{"compound": "Ba6Ag5Au intermetallic", "space_group": "Cmmm, orthorhombic", "method": "r2SCAN", "unscreened Drude plasma frequency ħω_p [eV]": 4.45, "smallest principal value of unscreened ħω_p [eV]": 4.35, "lowest plasmon energy [eV]": 8.71, "fraction of incident sunlight absorbed by an opaque specimen [%]": 50, "VLT (10 nm film) [%]": 45, "width of the photon-energy range with hyperbolic dispersion [eV]": 0.00}
{"compound": "IrZn3 intermetallic", "space_group": "Pmmn, orthorhombic", "method": "r2SCAN", "width of the photon-energy range with hyperbolic dispersion [eV]": 0.00, "average interband contribution to Im(ε) in the 800–2500 nm range": 32}
{"compound": "C17H11N3O3", "space_group": "P21, monoclinic", "method": "HSE06", "calculated band gap [eV]": 2.69}
{"compound": "Mg2Pd3Sn intermetallic", "space_group": "R-3m, rhombohedral", "method": "r2SCAN", "imaginary dielectric function ε2 (interband only) at 3 eV": 7.4, "imaginary dielectric function ε2 (interband only) at 5 eV": 5.6}
{"compound": "barium strontium vanadium oxide Ba2SrV2O8", "space_group": "R-3m, rhombohedral", "method": "r2SCAN", "energy above the hull (EAH) [meV per atom]": 16, "cohesive energy of the solid [eV per atom]": 6.04, "calculated density [g/cc]": 4.91}
{"compound": "Ti3Rh4Ga intermetallic", "space_group": "Pmma, orthorhombic", "method": "r2SCAN", "reflectance trough wavelength [nm]": 630, "reflectivity at the dip wavelength [%]": 46}
{"compound": "ytterbium boride YbB12", "space_group": "Fm-3m, cubic", "method": "r2SCAN", "C11 [GPa]": 425, "C12 [GPa]": 110, "C44 [GPa]": 245, "experiment": "C44 177.4 GPa (by ultrasonic pulse echo, on a single crystal)"}
{"compound": "Sr3Ga2Al4 intermetallic", "space_group": "P-6m2, hexagonal", "method": "r2SCAN", "magnetization [T]": 0.004, "spin polarization at the Fermi level [%]": 13}
{"compound": "BaScBi2 intermetallic", "space_group": "C2/m, monoclinic", "method": "r²SCAN+rVV10", "volume-normalized absorption cross section of a small nanosphere in water (400–700 nm) [μm²/μm³]": 16, "volume-normalized absorption cross section of a small nanosphere in water (700–1350 nm) [μm²/μm³]": 5.8}
{"compound": "barium chromium selenide BaCr2Se4", "space_group": "Pmmn, orthorhombic", "method": "r²SCAN+rVV10", "closest Cr–Se contact distance [Å]": 2.52, "closest Ba–Se contact distance [Å]": 3.13}
{"compound": "VSbF2", "space_group": "C2/m, monoclinic", "method": "HSE06", "maximum magnitude of the atomic-sphere moment μ(V) [Bohr magnetons]": 2.26}
{"compound": "tantalum ruthenium arsenide Ta2Ru5As", "space_group": "Pbam, orthorhombic", "method": "r2SCAN", "mean atoms-in-molecules (AIM) basin volume for Ta [Å3]": 12.2, "mean atoms-in-molecules (AIM) basin volume for Ru [Å3]": 15.5, "mean atoms-in-molecules (AIM) basin volume for As [Å3]": 14.3}
{"compound": "CaTiPt intermetallic", "space_group": "P4/nmm, tetragonal", "method": "r2SCAN", "closest Ti–Pt contact distance [Å]": 2.55, "closest Ca–Pt contact distance [Å]": 3.18}
{"compound": "calcium magnesium sulfide CaMg5S6", "space_group": "C2/m, monoclinic", "method": "r2SCAN", "K0 [GPa]": 75}
{"compound": "NiRuIr intermetallic", "space_group": "Ama2, orthorhombic", "method": "r2SCAN", "mean atoms-in-molecules (AIM) basin volume for Ni [Å3]": 9.9, "mean atoms-in-molecules (AIM) basin volume for Ru [Å3]": 13.2, "mean atoms-in-molecules (AIM) basin volume for Ir [Å3]": 15.3}
{"compound": "Mg3Ir2Ga7", "space_group": "C2/c", "method": "r2SCAN", "D(EF) with spin-orbit interaction [per eV per atom]": 0.34}
{"compound": "La4O4ICl3", "space_group": "P4mm, tetragonal", "method": "r²SCAN shifted to the HSE06 gap+SOC", "long-wavelength index of refraction": 2.02, "ε∞": 4.09, "refractive index at 589 nm": 2.06, "long-wavelength refractive-index anisotropy": 0.037, "Δn at 589 nm": 0.039, "V-number": 36}
{"compound": "Cs2LiLuBi2", "space_group": "Ibam", "method": "HSE06", "calculated minimum direct band gap [eV]": 1.67, "calculated fundamental gap including spin–orbit effects [eV]": 1.25, "calculated spin-orbit-corrected direct band-gap energy [eV]": 1.50}
{"compound": "thallium samarium holmium sulfide Tl3SmHo2S6", "space_group": "C2/m, monoclinic", "method": "r²SCAN+rVV10", "atomic volume [Å³ per atom]": 25.9}
{"compound": "C14H18Cl2N2O2", "space_group": "P-1, triclinic", "method": "r²SCAN+SOC", "spin splitting ΔEVB [meV]": 0.00, "valence-band spin-splitting strength αv [eV Å]": 0.00, "conduction-electron spin splitting [meV]": 0.00, "spin-splitting parameter α of the conduction band [eV Å]": 0.00}
{"compound": "K3CaZn2F9", "space_group": "P-3m1", "method": "r2SCAN", "mean Bader effective charge QB of K [e]": 0.90, "mean Bader effective charge QB of Ca [e]": 1.65, "mean Bader effective charge QB of Zn [e]": 1.51, "mean Bader effective charge QB of F [e]": -0.82}
{"compound": "CsK2P2", "space_group": "C2/m", "method": "HSE06", "maximum magnitude of the atomic-sphere moment μ(P) [Bohr magnetons]": 0.14}
{"compound": "TlErP2Se6", "space_group": "P21", "method": "r²SCAN+rVV10", "remark": "4f levels left out", "energy above the hull (EAH) [meV per atom]": 0.0, "calculated density [g/cc]": 5.88, "ΔEf with SOC [eV per atom]": -0.734}
{"compound": "VRhPd intermetallic", "space_group": "I4mm, tetragonal", "method": "r2SCAN", "net spin moment [μ_B/atom]": 0.00}
{"compound": "zirconium copper phosphide ZrCu2P2", "space_group": "P-3m1, trigonal", "method": "r2SCAN", "C11 [GPa]": 253, "C12 [GPa]": 83.7, "C13 [GPa]": 82.6, "C33 [GPa]": 237, "C44 [GPa]": 51.9, "C14 [GPa]": 16.2}
{"compound": "Sc3Te2S2", "space_group": "C2/m, monoclinic", "method": "r2SCAN", "remark": "metallic, and in good metals electrons carry most of the heat", "K/G": 1.63, "speed of sound (longitudinal) [km s⁻¹]": 4.93, "transverse sound velocity [km s⁻¹]": 2.86, "mean sound speed [km s⁻¹]": 3.18, "TD [K]": 329, "minimum phonon thermal conductivity [W/m-K]": 0.72}
{"compound": "Y2Ru intermetallic", "space_group": "I4/mmm, tetragonal", "method": "r²SCAN+rVV10", "maximum ρλ over the transport axes [×10⁻¹⁶ Ω m²]": 27.8}
{"compound": "Zr2PdZn2 intermetallic", "space_group": "P4/mbm, tetragonal", "method": "r2SCAN", "Pd quadrupolar coupling constant CQ (absolute value) [MHz]": 167, "highest ν_NQR(Pd) [MHz]": 50.2, "Zn-site Vzz [×10²¹ V/m²]": -0.86, "quadrupole asymmetry parameter for zinc": 0.56, "Zn quadrupolar coupling constant CQ (absolute value) [MHz]": 2.55, "highest ν_NQR(Zn) [MHz]": 0.725}
{"compound": "C8H10Cl2O2Ru", "space_group": "P-1, triclinic", "system": "Mössbauer hyperfine parameters of 99Ru", "method": "r²SCAN+rVV10", "chemical isomer shift of Ru relative to ruthenium metal [mm/s]": -0.67, "Ru quadrupole coupling constant [mm/s]": 0.64, "Ru-site Vzz [×10²¹ V/m²]": 8.24, "quadrupole asymmetry parameter for ruthenium": 0.56}
{"compound": "barium magnesium platinum antimonide Ba2MgPt4Sb3", "space_group": "P-4m2, tetragonal", "method": "r2SCAN", "average interband contribution to Im(ε) in the 800–2500 nm range": 20}
{"compound": "copper oxide CuO", "space_group": "C2/m, monoclinic", "method": "r²SCAN+U", "mean atoms-in-molecules (AIM) basin volume for Cu [Å3]": 9.2, "mean atoms-in-molecules (AIM) basin volume for O [Å3]": 10.4}
{"compound": "calcium nickel tantalum nitride CaNiTa2N4", "space_group": "Cmcm, orthorhombic", "method": "r2SCAN", "imaginary dielectric function ε2 (interband only) at 0.5 eV": 43, "imaginary dielectric function ε2 (interband only) at 0.75 eV": 15, "imaginary dielectric function ε2 (interband only) at 1 eV": 6.9, "imaginary dielectric function ε2 (interband only) at 1.25 eV": 4.8, "imaginary dielectric function ε2 (interband only) at 1.5 eV": 3.7, "imaginary dielectric function ε2 (interband only) at 2 eV": 9.5}